According to DFT-PBEsol, Ru3Ni2 (Cmmm) has a frequency of the lowest Γ-point optical mode (negative values denote imaginary frequencies) of 105.8 cm⁻¹.
At the r2SCANh level, InAl2NAs2 (P3m1) (remark: doubtful: the k-mesh, or the interpolation on it, may be too coarse) shows a calculated Eg^dir of 0.215 eV.
According to r2SCAN+D3(BJ), Al2S3 (C2/m) (-1% biaxial strain in the (001) plane) has a frequency of the lowest Γ-point optical mode (negative values denote imaginary frequencies) of 71.49 cm⁻¹.
At the HISS level, Ag2ScGaSSe3 (P1) shows an electron band mass of 0.33 mₑ.
According to PET-OMat-S (machine-learned potential), Ge9Si (R3m) (remark: without LO-TO splitting) has an ω_max(Γ) of 375 cm⁻¹.
At the DFT-PBEsol level, BeB2C2 (Pnnm) shows a mean atomic volume of 7.4 Å3/atom.
According to CHGNet 0.3.0 (machine-learned potential), zinc-blende gallium nitride (F-43m) (-2.4% (001) biaxial strain) has a mean atomic volume of 11.5 Å3/atom. In the lab, unstrained GaN (P63mc) shows a volume of 11.52 Å³/atom (diffraction).
According to DFT-r2SCAN, NaLi2LaBi2 (P-3m1) has a mean atomic volume of 25.9 Å3/atom.